First-principles data

In experiments on unstrained BaTiO3 (P4mm), the electronic permittivity is 5.8 (square of refractive index), the refractive index is 2.365 (at 546 nm) and the size of the birefringence is 0.064 (single crystal, at 600 nm). We ran PBEsol on tetragonal BaTiO3 (biaxially strained by +0.5% in the (001) plane) and found that its lowest optical-branch frequency at the BZ center (negative for an imaginary mode) is -159.3 cm-1, its average electronic part of the relative permittivity is 6.269, its n_∞ (orientational average) is 2.504 and its extraordinary minus ordinary refractive index is -0.141.
We ran PBE on PtNi4Zn5 (space group C2/m) (+3% uniaxial strain along [100], other dimensions held) and found that its σ (uniaxial, tension positive) is 6.051 GPa.
When BiSb3Se6 (space group R3m, no. 160) (applied [1-100]–[0001] shear of +0.75%) is calculated with r2SCAN+D3(BJ), the strain energy E_s is 0.096 meV per atom and the shearing stress is 0.151 GPa.
When HfSnTe4 (space group P3m1) is calculated with PBE (remark: doubtful: it includes the strain energy of another functional's geometry), the formation energy from the elements is -0.44 eV per atom.
In the lab, unstrained La2Ti2O7 (P21) shows a volume of 12.65 Å³/atom (diffraction). When pyrochlore La2Ti2O7 (space group Fd-3m) (+1.5% uniaxial strain along [110]) is calculated with LDA, the volume is 12.5 Å^3/atom.
Measurements on GaN (P63mc) find a bulk modulus of 210 GPa (isotropic average of measured elastic constants). We ran GFN1-xTB (tight binding) on wurtzite GaN (space group P63mc) and found that its bulk modulus K is 96 GPa.
When TiNbO4 (space group Cmmm, no. 65) (applied [001]–[010] shear of +3.38%) is calculated with LDA, the density of states within about 0.2 eV of the Fermi energy is 0.561 states/eV per atom.
When TaZrS4 (space group P2/m, no. 10) is calculated with r2SCAN+D3(BJ), the computed bandgap is 0.00 eV.
We ran r2SCAN on Sr2NiTaO6 (space group Fm-3m, no. 225) and found that its maximum atom-resolved spin moment is 1.110 μ_B.
We ran PBE+D3(BJ) on MoReS2Se2 (space group Pm) and found that its shortest bond length from Se to its first coordination sphere is 2.499 Å and its maximum first-shell bond length around selenium is 2.567 Å.
We ran PET-MAD-S 1.6 (machine-learned potential) on TiPtSi (space group Pnma, no. 62) (biaxially strained by -1% in the (010) plane) and found that its volume is 14.6 Å^3/atom.
When a sheet of CoNiO4 (+2% uniaxial strain along a shortest lattice vector) is calculated with PW91, the computed bandgap is 0.00 eV.
When Bi2O2Te (space group I4/mmm, no. 139) is calculated with LDA, the volume is 19.4 Å^3/atom.
When VNb2TaC4 (space group R3m, no. 160) (+1.5% uniaxial deformation along [0001]) is calculated with LDA, the density of states within about 0.2 eV of the Fermi energy is 0.411 states/eV per atom.
We ran LDA on Ge2SSe (space group Pmn21) and found that its harmonic mean of the directional hole effective masses is 0.238 m_e.
When ordered MgS0.5Se0.5 (space group P-4m2, no. 115) (uniaxial [001] strain of +1.6%, laterally clamped) is calculated with PBE+D3(BJ), the strain energy E_s is 1.136 meV per atom and the σ (uniaxial, tension positive) is 1.038 GPa.